When V5SiB2 (I4/mcm, no. 140) is calculated with r2SCAN, the volume is 11 Å3/atom. In the lab, V5SiB2 (I4/mcm) shows a volume of 11.38 Å³/atom (diffraction). When Pb3(SeO3)2I2 (C2/c, no. 15) is calculated with r2SCAN, the volume is 22 Å3/atom. When Pd3Cu3Au2 (Pmmm, no. 47) is calculated with r2SCAN, the volume is 14 Å3/atom. We ran r2SCAN on MgFe6Ge6 (P6/mmm) and found that its volume is 14 Å3/atom. In experiments on MgFe6Ge6 (P6/mmm), the volume is 13.76 Å³/atom (diffraction). We ran r2SCAN on Ca2LaIn (P4/mmm, no. 123) and found that its volume is 33 Å3/atom. We ran r2SCAN on La5Mg2Sn (I4/mmm, no. 139) and found that its volume is 32 Å3/atom. When LuRhIn (Pnma, no. 62) is calculated with r2SCAN, the volume is 20 Å3/atom. In the lab, it shows a volume of 20.16 Å³/atom (diffraction). When Ba5Ho8Zn4O21 (I4/m, no. 87) is calculated with r2SCAN, the volume is 14 Å3/atom. In experiments on it, the volume is 14.23 Å³/atom (diffraction). We ran r2SCAN on Ta5CrFe4 (P4/mmm, no. 123) and found that its volume is 14 Å3/atom. When K2TlSmI6 (R3) is calculated with r2SCAN+rVV10, the volume is 46 Å3/atom. We ran r2SCAN on Co3Al2B2 (Cmmm, no. 65) and found that its volume is 10 Å3/atom. We ran r2SCAN on Ce2H4S (R-3m, no. 166) and found that its volume is 14 Å3/atom. We ran r2SCAN on FePt3Ga (C2/c) and found that its volume is 15 Å3/atom. We ran r2SCAN on AgSeH (Ama2) and found that its volume is 20 Å3/atom. When RbPbMnCl5 (C2/c, no. 15) is calculated with r2SCAN+U+rVV10, the volume is 32 Å3/atom. When Mn2Fe3Al4 (P-3m1, no. 164) is calculated with r2SCAN, the volume is 13 Å3/atom. When Ra2UPuO6 (Fm-3m, no. 225) is calculated with r2SCAN+U, the volume is 18 Å3/atom. We ran r2SCAN+U+rVV10 on Rb3Mn2Br5Cl2 (I4/mmm, no. 139) and found that its volume is 31 Å3/atom. When Ag5BiSe4 (C2/m, no. 12) is calculated with r2SCAN, the volume is 23 Å3/atom. We ran r2SCAN+U+rVV10 on RbCuMoCl6 (C2) and found that its volume is 28 Å3/atom. We ran r2SCAN on ordered La4Sn0.5Ge2.5 (I-4, no. 82) and found that its volume is 30 Å3/atom. When BaSr2Ge3S9 (P-1, no. 2) is calculated with r2SCAN+rVV10, the volume is 26 Å3/atom. We ran r2SCAN on CaMoN2 (P63/mmc, no. 194) and found that its volume is 11 Å3/atom. When VW5Ir6 (Immm, no. 71) is calculated with r2SCAN, the volume is 15 Å3/atom.